First-principles data

According to r2SCAN+rVV10, Ge2N2Sr3 (P21/m) has a volume of 22.0 Å³ per atom. As measured, it has a volume of 22.34 Å³/atom (diffraction).

According to HSE06+D3, Al2BiP (I-42d) has a volume of 24.4 Å³ per atom.